DFT results

When Mn₂PI (R3̄m) is calculated with PBEsol (remark: not the ground state), the crystal density is 6.413 g/cc, the avg. NN distance r_NN is 2.464 angstrom, the cell parameter a is 3.691 angstrom, the cell parameter along the c axis is 17.63 angstrom and the ⟨d⟩ from the I site to its 6 NNs is 3.001 angstrom.

When lithia (Fm3̄m) ((111) in-plane biaxial strain of +1.6%, no out-of-plane cell relaxation) is calculated with PBE, the total energy per atom referenced to zero strain is 2.499 meV per atom and the average of the two in-plane principal stresses (tension taken as positive) is 2.902 GPa.

We ran PBEsol on ThGeSe (I4/mmm) and found that its crystal density is 9.101 g/cc, its avg. NN distance r_NN is 2.940 angstrom, its cell parameter a is 4.018 angstrom, its cell parameter along the c axis is 17.35 angstrom and its ⟨d⟩ from the Se site to its 9 NNs is 3.258 angstrom. In the lab, ThGeSe (P4/nmm) shows a density of 8.91 g/cm³ (from X-ray cell).

We ran r2SCAN on Li4CoF7 (F-43m) and found that its magnetization M is 0.33 Bohr magnetons per atom.

We ran PBE on Cd₄Ca₄As₃PCl₄ (P6̄m2) ((0001) in-plane biaxial strain of +1%) and found that its strain perpendicular to the (0001) plane is -0.241 %.

When Ta₃VC₄ (C2/m) (R3̄m atomic arrangement) is calculated with LDA (VWN), the computed energy band gap is 0.00 eV.

We ran PBE on wurtzite MgS (P63mc) and found that its volume is 23.0 Å³ per atom. Measurements on MgS (Fm-3m) find a volume of 17.61 Å³/atom (diffraction).

When Ba3ZrTi2O9 (Pmm2) is calculated with LDA (remark: doubtful: it includes the strain energy of another functional's geometry), the E_f is -3.54 eV atom⁻¹.

When cubic lead hafnium oxide is calculated with HSE03, the computed minimum vertical band gap is 3.339 eV. Measurements on PbHfO3 (perovskite, Pbam) find a band gap of 3.4 eV (optical measurement).

When MgCu₆Zn (P4/mmm) ((110) in-plane biaxial strain of +1.6%) is calculated with r2SCAN, the near-Fermi-level density of states (DOS, window half-width ≈ 0.2 eV) is 0.285 states/eV per atom, the total energy per atom referenced to zero strain is 3.975 meV per atom and the average of the two in-plane principal stresses (tension taken as positive) is 3.514 GPa.

We ran r2SCAN on K₃In₃Bi₂ (P6̄m2) (at the lattice parameters of K₃Ag₃Bi₂) and found that its near-Fermi-level density of states (DOS, window half-width ≈ 0.2 eV) is 0.465 states/eV per atom.

When a 2D sheet of germanium monoselenide is calculated with PET-OMAD-S (machine-learned potential), the lowest optical-branch frequency at the BZ center (negative for an imaginary mode) is 72.79 cm^-1.

We ran GFN1-xTB (tight binding) on wurtzite aluminium phosphide (P6₃mc) and found that its lowest optical-branch frequency at the BZ center (negative for an imaginary mode) is 94.19 cm^-1.

We ran HSE06@PBE on zinc-blende magnesia and found that its computed energy band gap is 5.21 eV. In experiments on MgO (phase not stated), the band gap is 7.8 eV (bulk value, approximate).

When Cd₂SSe (P3m1) ((112̄0) in-plane biaxial strain of +0.75%) is calculated with HSE06@PBE, the computed energy band gap is 1.51 eV.

We ran PBEsol on ZrNi₆Ge₃Si₃ (P6̄m2) and found that its volume is 12.6 Å³ per atom.

We ran optB88-vdW on silver aluminum oxide (R3̄m) (remark: doubtful: it includes the strain energy of another functional's geometry) and found that its E_f is -2.13 eV atom⁻¹.

We ran PBEsol on ZnVCrO₄ (Imma) and found that its volume is 10.2 Å³ per atom.

When gamma-phosphorus(V) nitride (-3.6% uniaxial deformation along [001]) is calculated with HSE06@PBE, the computed minimum vertical band gap is 4.729 eV.

We ran MACE-MPA-0 (machine-learned potential) on MnCoB₂ (Pmn2₁) and found that its lowest optical-branch frequency at the BZ center (negative for an imaginary mode) is 172.2 cm^-1.

We ran PBE on MgZn₃O₄ (I4̄2m) ((100) in-plane biaxial strain of -3%) and found that its total energy per atom referenced to zero strain is 7.619 meV per atom and its average of the two in-plane principal stresses (tension taken as positive) is -3.446 GPa.

We ran GW (G₀W₀@PBEsol) on cubic barium tin oxide and found that its computed minimum vertical band gap is 1.925 eV. In experiments on it, the smallest direct gap is 3.1 eV (cubic perovskite, single crystal, optical transmission).

We ran rev-vdW-DF2 on WCrSe₄ (P6̄m2) (+3% [11̄00]/[0001] shear strain) and found that its avg. NN distance r_NN is 2.487 angstrom, its shortest bond length from Cr to its first coordination sphere is 2.437 angstrom and its maximum distance from Cr to its first-shell neighbors is 2.442 angstrom.

When NiFe (Pm3̄m) is calculated with PBE, the volume is 11.6 Å³ per atom. Experiment gives NiFe (P4/mmm) a volume of 11.49 Å³/atom (diffraction).